DFT results

We ran GGA-PBEsol on rhombohedral SbGaF6 (#148) (remark: without LO-TO splitting) and found that its top optical phonon is 564 cm-1.

When orthorhombic Pb4CGe3 (#38) is calculated with GGA-PBEsol (remark: without LO-TO splitting), the top optical phonon is 725 cm-1.

When rhombohedral W4Pt (#166) is calculated with GGA-PBEsol (remark: without LO-TO splitting), the top optical phonon is 188 cm-1.

When tetragonal Te (tellurium) (#76) is calculated with r²SCAN+D3(BJ) (remark: without LO-TO splitting), the top optical phonon is 166 cm-1. Measurements on Te (P3221) find a highest zone-centre phonon of 141 cm⁻¹ (Raman at room temperature).